r2SCAN run on rubidium-intercalated graphite (RbC8) finished: mean atomic volume = 13 Å^3/atom
optB86b-vdW run on VCo3 in P63/mmc finished: mean atomic volume = 11 Å^3/atom; vs observed: VCo3 (P6/mmm): volume = 11.21 Å³/atom (diffraction)
MACE-MPA-0 (a learned potential that was trained on PBE), at its own relaxed structure and not DFT's run on TiCoSn in F-43m finished: mean atomic volume = 17 Å^3/atom; vs observed: volume = 17.97 Å³/atom (diffraction)
HSE06 run on AuCu3-type YPd3 finished: mean atomic volume = 17 Å^3/atom; vs observed: volume = 16.83 Å³/atom (diffraction)
PBEsol run on rock-salt thorium monocarbide in Fm-3m finished: mean atomic volume = 19 Å^3/atom
r2SCAN-L run on α-cesium chloride finished: mean atomic volume = 35 Å^3/atom; vs observed: volume = 35.04 Å³/atom (diffraction)
r2SCAN0 run on α-BeCl2 in Ibam finished: mean atomic volume = 24 Å^3/atom; vs observed: volume = 22.58 Å³/atom (diffraction)
r2SCAN+rVV10 run on V4O7 in P-1 finished: mean atomic volume = 10 Å^3/atom; vs observed: volume = 10.04 Å³/atom (diffraction)
PBE+D3 run on FeSi-type RuGe finished: mean atomic volume = 14 Å^3/atom
PBE run on NaBO2 in R-3c finished: mean atomic volume = 11 Å^3/atom; vs observed: volume = 11.08 Å³/atom (diffraction)
r2SCAN run on potassium cyanide in Pmmn finished: mean atomic volume = 23 Å^3/atom
r2SCAN+D3 run on chalcopyrite CuAlSe2 in I-42d finished: mean atomic volume = 21 Å^3/atom; vs observed: volume = 21.54 Å³/atom (diffraction)
r2SCAN+D3 run on perovskite europium titanium oxide in Pm-3m finished: mean atomic volume = 12 Å^3/atom; vs observed: volume = 11.91 Å³/atom (diffraction)
r2SCAN+D3 run on YNiSb in F-43m finished: mean atomic volume = 21 Å^3/atom; vs observed: volume = 20.96 Å³/atom (diffraction)
r2SCAN+rVV10 run on hexagonal tantalum diboride finished: mean atomic volume = 9 Å^3/atom; vs observed: volume = 8.98 Å³/atom (diffraction)
r2SCAN0 run on CeAl2 in Fd-3m finished: mean atomic volume = 22 Å^3/atom; vs observed: volume = 21.74 Å³/atom (diffraction)
HSE06+D3 run on V2GeC MAX phase finished: mean atomic volume = 11 Å^3/atom
HSE06 run on rutile iridium dioxide finished: mean atomic volume = 10 Å^3/atom; vs observed: volume = 10.68 Å³/atom (diffraction)
revTPSS run on CeRu4P12 in Im-3 finished: mean atomic volume = 15 Å^3/atom
HSE06+D3 run on Zn2MoO4(SeO3) in P21 (remark: D3 may have made this false) finished: mean atomic volume = 14 Å^3/atom; vs observed: volume = 13.87 Å³/atom (293 K, diffraction)
r2SCAN run on hexagonal YMO in P63cm finished: mean atomic volume = 12 Å^3/atom; vs observed: volume = 12.49 Å³/atom (diffraction)
r2SCAN+D4 run on caesium metavanadate in Pbcm finished: mean atomic volume = 19 Å^3/atom; vs observed: volume = 19.11 Å³/atom (diffraction)
r2SCAN run on α-sodium trioxovanadate(V) finished: mean atomic volume = 14 Å^3/atom; vs observed: NaVO3 (Cc): volume = 13.74 Å³/atom (diffraction)
LAK run on iridarsenite (iridium diarsenide) in P21/c finished: mean atomic volume = 18 Å^3/atom; vs observed: volume = 17.34 Å³/atom (diffraction)
MS2 run on spinel CuRh2S4 in Fd-3m finished: mean atomic volume = 17 Å^3/atom; vs observed: volume = 16.76 Å³/atom (diffraction)
HSE06+D3 run on B2 NiGa in Pm-3m finished: mean atomic volume = 11 Å^3/atom; vs observed: volume = 12.02 Å³/atom (diffraction)
B3LYP run on orthorhombic molybdic oxide (remark: it relaxed far from the starting structure) finished: mean atomic volume = 15 Å^3/atom; vs observed: volume = 12.69 Å³/atom (diffraction)
r2SCAN run on baddeleyite-type hafnium dioxide finished: mean atomic volume = 12 Å^3/atom; vs observed: volume = 11.53 Å³/atom (diffraction)
rVV10 run on beta-sodium ferrite finished: mean atomic volume = 14 Å^3/atom; vs observed: volume = 13.60 Å³/atom (diffraction)
PBE0 run on L21 Ni2HfSn finished: mean atomic volume = 15 Å^3/atom; vs observed: volume = 15.19 Å³/atom (diffraction)
revPBE+D3 run on SrSn2Se4 in Fdd2 (remark: it relaxed far from the starting structure) finished: mean atomic volume = 28 Å^3/atom; vs observed: volume = 28.99 Å³/atom (293 K, diffraction)
r2SCAN0 run on rhombohedral Bi2Se3 in R-3m finished: mean atomic volume = 30 Å^3/atom; vs observed: volume = 28.38 Å³/atom (diffraction)